Hf6AlSiC4 (P-6m2)
functional: DFT (PBEsol)
cell volume per atom: 14.6 Å³/atom

W2TeO9 (No. 123), under biaxial strain of +1% in the (001) plane
functional: PET-OMAD-S (machine-learned potential)
cell volume per atom: 14.4 Å³/atom

InGa3TeSe3 (No. 156), under biaxial strain of +1.5% in the (0001) plane
functional: r²SCAN+rVV10
cell volume per atom: 27.8 Å³/atom

YNbSe2Te2 (P-6m2), at 8 GPa
functional: r²SCAN+D3(BJ)
cell volume per atom: 23.7 Å³/atom

W3MoS6Se2 (No. 44)
functional: GFN1-xTB (tight binding)
cell volume per atom: 17.6 Å³/atom

TiTaGe2Si2 (No. 22)
functional: PET-OMAD-S (machine-learned potential)
cell volume per atom: 14.8 Å³/atom

layered LiNiO2
functional: SCAN
cell volume per atom: 8.4 Å³/atom

BaSr2V3O9 (C2221)
functional: PBE+U
cell volume per atom: 12.8 Å³/atom

NbRu3O8 (No. 65), at a pressure of 6 GPa
functional: DFT (PBE)
cell volume per atom: 10.7 Å³/atom

NaCo3F7 (No. 15)
functional: PBE+U
cell volume per atom: 12.7 Å³/atom

CoGe (No. 216)
functional: DFT (LDA)
cell volume per atom: 17.0 Å³/atom

ordered InP0.5As0.5 (No. 156)
functional: DFT (LDA)
cell volume per atom: 26.0 Å³/atom

delta-MoN (P63mc)
functional: PET-OMAD-S (machine-learned potential)
cell volume per atom: 9.8 Å³/atom
measured: volume = 10.01 Å³/atom (diffraction)

ZnSnO3 (No. 161), under biaxial strain of -1.2% in the (0001) plane
functional: rev-vdW-DF2
cell volume per atom: 11.6 Å³/atom

beta-Si3N4, under biaxial strain of -0.8% in the (0001) plane
functional: MACE-MPA-0 (machine-learned potential)
cell volume per atom: 10.5 Å³/atom
measured: unstrained Si3N4 (P63/m): volume = 10.40 Å³/atom (295 K, diffraction)

D022 TaPd3 (I4/mmm)
functional: DFT (PBE)
cell volume per atom: 15.5 Å³/atom
measured: volume = 15.01 Å³/atom (diffraction)

rock salt CdTe (No. 225)
functional: DFT (r2SCAN)
cell volume per atom: 28.1 Å³/atom
measured: CdTe (F-43m): volume = 34.01 Å³/atom (diffraction)

EuCa (No. 123)
functional: DFT (PBEsol)
remark: not the ground state
cell volume per atom: 39.3 Å³/atom

MgYAuSn (No. 216)
functional: PET-OMat-S (machine-learned potential)
cell volume per atom: 22.9 Å³/atom

BiO2 (No. 136), at a pressure of 2 GPa
functional: DFT (r2SCAN)
cell volume per atom: 15.2 Å³/atom
measured: BiO2 (P21/m) at ambient pressure: volume = 23.80 Å³/atom (298 K, diffraction)

ordered GaP0.75As0.25 (No. 8)
functional: DFT (PBE)
cell volume per atom: 21.5 Å³/atom

YScGa2N4 (No. 166)
functional: PET-OMAD-S+D3(BJ) (machine-learned potential)
cell volume per atom: 10.8 Å³/atom

Pb2ZnN2 (No. 139)
functional: DFT (PBEsol)
cell volume per atom: 17.9 Å³/atom

WSi3O8 (No. 65)
functional: DFT (PBE)
cell volume per atom: 8.9 Å³/atom